Benchmark for MoSCl3 (C2/c)

Volume: measured: 23.46 Å³/atom (293 K, diffraction) | calculated: r2SCAN+U+rVV10 23.97 Å³/atom; r2SCAN+D4 24.02 Å³/atom